First-principles data

With PET-MAD-S 1.6+D3(BJ) (machine-learned potential), we obtain for an atomically thin sheet of MgAl2H8 (magnesium alanate) (No. 164) (thickness 1 layer) a cleavage energy Ecl of 0.43 J m⁻².
Calculations on B at the Si position (site 5 of 6) in SiGe (No. 156) (16.7% B-doped) with DFT-LDA yield a calculated HOMO-LUMO energy gap ΔEHL of 0.000 eV.
Calculations on a CuPt-type GaInAs2(11-20) slab (10.4 Å slab) with GGA-PBE yield an electron affinity of 4.08 eV.
With r2SCAN meta-GGA, we obtain for Mo (Im-3m) a lattice parameter along the a axis of 3.151 angstrom. Experiment gives Mo (Im-3m) a = 3.147 Å (bcc, 293 K).
With GGA-PBEsol, we obtain for a Si3C2Ge(110) slab (No. 20) (9.1 Å slab) an IP of 4.68 eV.
Calculations on Al3In3P2As4 (No. 21) with WC yield a hole effective mass mh* harmonically averaged over directions of 0.128 m₀.
With PBE+D3(BJ), we obtain for MoSTe (No. 164) (-0.8% biaxial strain in the (0001) plane, indexed on the ordered cell) a lattice parameter along the a axis of 3.292 angstrom and a c-axis lattice parameter of 12.99 angstrom.
With GGA-PBEsol, we obtain for a thin film exposing the (001) face of PdSi (palladium monosilicide) (thickness ~12 Å, Al replacing the outermost Si atoms) an electronic DOS in a window of about ±0.2 eV centered on the Fermi energy of 0.279 states/eV per atom.
Calculations on an atomically thin sheet of Sb4Se3Te3 (No. 6) (thickness 1 layer) with MACE-MPA-0+D3(BJ) (machine-learned potential) yield a cleavage energy Ecl of 0.46 J m⁻².
With GGA-PBE, we obtain for a sheet of In4BrCl3 (remark: doubtful) an electron affinity of 2.49 eV.
Calculations on a MoW(010) slab (No. 65) (8.9 Å slab) with LDA (VWN) yield an electronic DOS in a window of about ±0.2 eV centered on the Fermi energy of 0.824 states/eV per atom.
With GGA-PBE, we obtain for a thin film exposing the (110) face of InAs (indium arsenide) (thickness ~11 Å, Sb replacing the outermost As atoms) an IP of 4.47 eV.
Calculations on a WC-type tantalum arsenide(11-20) slab (11.8 Å slab) with PET-OMat-S (machine-learned potential) yield a surface energy per unit area of 1.75 J m⁻².
Calculations on VMgAs2 (No. 194) with GGA-PBE yield a lattice parameter along the a axis of 3.531 angstrom and a c-axis lattice parameter of 13.51 angstrom.
Calculations on a neutral Sn-site vacancy in a sheet of Sn2ZrS6 (27 atoms per supercell) with SCAN (remark: doubtful) yield an electron affinity of 5.31 eV.
With GGA-PBE, we obtain for Pd3Mn3SiGe2 (No. 189) an electronic DOS in a window of about ±0.4 eV centered on the Fermi energy of 0.429 states/eV per atom, a spin polarisation near the Fermi level of -55.48 % and a largest on-site spin moment of 3.123 μB.
With r2SCAN meta-GGA, we obtain for Ru3IrO8 (P2/m) an average distance d_avg from Ru to the 6 nearest atoms of 1.972 angstrom.
Calculations on cubic barium titanate with r2SCAN meta-GGA yield a volume of 12.9 Å3/atom. In the lab, it shows a volume of 12.87 Å³/atom (diffraction).
With GGA-PBEsol, we obtain for a Ti2GeSi3(001) slab (No. 13) (8.6 Å slab) a surface energy per unit area of 2.01 J m⁻².
With PBE0@PBE, we obtain for Al2InP2As (No. 44) a calculated direct band gap of 2.538 eV.
Calculations on Sb at the Pd position in PdCdLi2 (No. 225) (1 in every 8 substituted) with optB88-vdW yield an electronic DOS in a window of about ±0.4 eV centered on the Fermi energy of 0.276 states/eV per atom.
With HSE06@PBE, we obtain for a sheet of alpha-GeSe (Pnma) (3 layers) a calculated Eg of 1.35 eV. Measurements on GeSe (Pnma) find a band gap of 1.26 eV (nanostructure, 4 layers, diffuse reflectance).
Calculations on Sc2CO (No. 166) with SevenNet-l3i5 (machine-learned potential) yield an enthalpy of formation of -1.94 eV per atom.
With r2SCANh, we obtain for an AgKSb2S4(100) slab (No. 5) (13.6 Å slab) an IP of 5.35 eV.